First-principles data

| Formula | Space group | Case | Method | Remark | Result | experiment |
|---|---|---|---|---|---|---|
| WBa<sub>2</sub>O<sub>5</sub> | Pnma | vanadium at the tungsten position, 1 in 4 | r2SCAN+D3(BJ)-ATM | - | total spin magnetic moment of the cell 1 μB; largest single-site spin moment (m<sub>max</sub>) 0.289 μB | - |
| Rh<sub>3</sub>Co<sub>3</sub>Mo<sub>2</sub> | Pm | - | r²SCAN | doubtful: it includes the strain energy of another functional's geometry | E<sub>form</sub> -0.07 eV atom⁻¹ | - |
| CoBaO<sub>3</sub> | R-3m | - | r²SCAN | - | DOS near E<sub>F</sub> (about ±0.4 eV) 0.471 states/eV per atom; electron spin polarization in an energy window around E<sub>F</sub> -94.71 %; largest single-site spin moment (m<sub>max</sub>) 0.741 μB | CoBaO3 (P63/mmc): ordered moment = 0.53 μB (for Co, by neutron diffraction, on a powder) |
| Nb<sub>2</sub>AlLaO<sub>8</sub> | P2 | - | HSE12 | doubtful | orientationally averaged effective hole mass (harmonic average) 1.219 m0 | - |
| Ba<sub>2</sub>SiS<sub>4</sub> | P2<sub>1</sub>/m | neutral sulfur on the silicon site (S<sub>Si</sub>), 28-atom cell | TASK | - | calculated maximum bandgap in the neighbourhood of the Fermi energy 1.762 eV; calculated energy gap between occupied and unoccupied states 1.762 eV | - |
| AlMn<sub>2</sub>Si(100) surface | I4/mmm | 3.7 Å film | HSE06 | - | magnetic moment 1.88 Bohr magnetons per atom | - |
| ZrIBr2 | Amm2 | Se substituting for Br (site 1 of 3), 1 in 16 | rVV10 | - | DOS near E<sub>F</sub> (about ±0.4 eV) 0.419 states/eV per atom | - |
| Cs3CrF6 | Fm-3m | - | PET-OMat-S (machine-learned potential) | - | volume per atom 22.1 Å³ per atom | - |
| Ta4IrPdNi2Si8 | Cm | - | MACE-MPA-0 (machine-learned potential) | doubtful: it relaxed to a cell whose proportions differ from the given one's by over 8% | volume per atom 14.6 Å³ per atom | - |
| NiMg(10-10) surface | P6<sub>3</sub>/mmc | 12.9 Å film | r²SCAN | - | mean nearest-neighbour (NN) spacing 2.509 Å; extent of the slab's atomic coordinates along the surface normal 11.46 Å; min. internuclear distance 2.249 Å | - |
| CoTa<sub>2</sub> | I4/mcm | silicon at the cobalt position (Si<sub>Co</sub>), 1 in 8 | HSE06 | - | substitution energy E<sub>sub</sub> -1.82 eV | - |
| Co3Ga2Al | P4/mmm | - | HSE06 | - | DOS near E<sub>F</sub> (about ±0.2 eV) 0.254 states/eV per atom | - |
| Pd5Ni | P4/mmm | (101) surface, 7.9 Å film | HSE06 | - | calculated band gap 0.00 eV | - |
| A15 PtNb<sub>3</sub> | - | tantalum at the platinum position (Ta<sub>Pt</sub>), 1 in 8 | GGA-PBEsol | - | DOS near E<sub>F</sub> (about ±0.4 eV) 0.994 states/eV per atom | - |
| PbB<sub>2</sub>Se<sub>4</sub>(100) surface | I422 | 11.1 Å film | r2SCAN+rVV10 | - | surface energy 0.38 J m⁻² | - |
| HgGeSe(11-20) surface | P3m1 | 9.8 Å film | MS0 | - | calculated band gap 0.80 eV | - |
| Zn<sub>2</sub>Pd<sub>3</sub>O<sub>8</sub> | C2/m | - | MACE-MPA-0 (machine-learned potential) | - | polycrystalline shear modulus in the Voigt-Reuss-Hill approximation 37.38 GPa; E<sub>Hill</sub> 101.8 GPa; ν (Hill average) 0.361; longitudinal wave velocity of the polycrystalline aggregate 5.241 km/s; v<sub>t</sub> (polycrystal) 2.441 km/s; Debye temperature from elastic constants 359.8 K | - |
| CoCu2Al8 | C2/m | (001) surface, 14.9 Å film | HSEsol | - | work function 4.27 eV | - |
| Bi<sub>2</sub>Sr<sub>3</sub>BaS | I4mm | - | LDA | - | orientationally averaged effective hole mass (harmonic average) 0.213 m0 | - |
| Ti<sub>2</sub>NAs | R3m | - | GGA-PBEsol | without LO-TO splitting | highest optical phonon frequency at Γ 555 cm-1 | - |
| Cu8Se | I4/mmm | - | GGA-PBEsol | - | DOS near E<sub>F</sub> (about ±0.2 eV) 0.320 states/eV per atom; polycrystalline shear modulus in the Voigt-Reuss-Hill approximation 43.55 GPa; E<sub>Hill</sub> 118.9 GPa; C11 201.3 GPa; C12 104.9 GPa; C13 130.9 GPa | - |
| Bi<sub>4</sub>Pd<sub>5</sub>Mg<sub>4</sub> | R3m | - | r²SCAN | - | a-axis length 4.615 Å; c-axis lattice parameter 44.87 Å | - |
| BaSrZnP2 | Cmc21 | (110) surface, 8.2 Å film | HSE06 | - | calculated band gap 1.71 eV | - |
| AuAsO3 | C2/m | (100) surface, 4.8 Å film | HSE06 | - | calculated band gap 2.40 eV | - |